- Au5Cd8 [I-43m], neutral Au vacancy (12-fold site), 26-atom cell: r²SCAN mean outward relaxation of the nearest neighbours around the defect -0.003 Å, maximum host-atom displacement 0.609 Å
- Sn2GeSi5 [R3m], B substituting for Si (site 5 of 5), 1 in 20: PET-OMat-S (machine-learned potential) ΔE_sub 1.0 eV
- anatase titanium(IV) oxide (110) [I41/amd], 6.7 Å thick layer: r²SCAN+rVV10 surface energy per unit area 1.7 J m-2 [lab value: TiO2 (anatase, I41/amd): mean surface energy = 0.74 J/m² (anhydrous surface)]
- Sc3In3GaN7 [Cm], neutral In vacancy (site 1 of 3), 42-atom cell, from the pure elements: PBEsol defect formation enthalpy ΔHf 4.2 eV
- MnSe (manganese monoselenide) [R-3m], neutral vacant manganese site, 28-atom supercell: PBEsol (remark: doubtful: the moment doesn't fit the electron count, so bands are partly filled on this k-mesh) net spin magnetisation per cell 4.107 μB, maximum site-projected spin moment 3.954 μB
- NbN (niobium(III) nitride) [Amm2], neutral vacant niobium site, -0.75% biaxial (11-20) strain, 32-atom supercell, Nb-rich conditions: SevenNet-l3i5 (machine-learned potential) defect formation enthalpy ΔHf 3.6 eV
- Hg3ZnS2Te2 [Cm]: PBEsol G_VRH 16.65 GPa, Hill-averaged Young's modulus 45.09 GPa, highest Γ-point phonon frequency of the simulation cell 267.0 cm-1, Poisson's ratio (Hill) 0.354, polycrystalline longitudinal sound velocity 3.167 km/s, vt (polycrystal) 1.506 km/s
- BiSb3Se4Te2, neutral Se vacancy (site 1 of 4) in a sheet, 20-atom cell, from the pure elements: PET-MAD-S 1.6 (machine-learned potential) defect formation enthalpy ΔHf 1.4 eV
- rock-salt hafnium(III) nitride: MS2 density of states N(E) averaged over approximately EF ± 0.4 eV 0.276 states/eV per atom
- TaC (tantalum(IV) carbide), (001)-oriented film, film thickness ~13 Å: LDA computed band gap 0.0 eV
- CsCdIBr2 [P4/mmm]: r²SCAN ρ 4.779 g/cm³, mean distance to the closest neighbouring atom 3.059 Å, average distance between Br and its 2 nearest neighbours 2.794 Å, average distance between I and its 2 nearest neighbours 2.960 Å
- Ca2CuO3 (dicalcium cuprate) [Immm]: PBEsol cell volume per atom 12 A^3/atom [lab value: volume = 12.56 Å³/atom (diffraction)]
- LaAu [Cmcm]: r²SCAN unit cell dimension a 3.989 Å, cell length b 11.52 Å, cell length c 4.815 Å [lab value: a = 3.95, b = 11.2, c = 4.78 Å (on the paper's own axes)]
- ScInN2 (001) [I41/amd], 9.1 Å thick layer: LAK (remark: doubtful: it includes the strain energy of another functional's geometry) surface energy per unit area 1.0 J m-2
- Li4Ag2InBi (11-20) [R3m], 11.6 Å thick layer: PBEsol mean distance to the closest neighbouring atom 2.730 Å, film thickness (nucleus to nucleus) 9.971 Å, minimum nearest-neighbour distance 2.662 Å
- NbS2 (niobium(IV) sulfide) [P-3m1], ultrathin sheet, layer count 3: vdW-DF density of states N(E) averaged over approximately EF ± 0.2 eV 0.690 states/eV per atom